Calculated properties

Formula  Symmetry  Case  Functional  Calculated energy band gap [eV]  expt.
ZrTiSn  P-62m  (10-10) surface, 12.9 Å film  DFT (PBEsol)  0.00  -
(100) LaCoO3 surface  Pnma  8.0 Å thick film  DFT (PBEsol)  0.00  bulk LaCoO3 (rhombohedral distorted perovskite, R-3c): band gap 0.6 eV
(010) PtNi3 surface  C2/m  7.8 Å thick film  HSE06 hybrid DFT  0.00  -
YZnSbO  P4/nmm  -  HSE06 hybrid DFT  0.82  -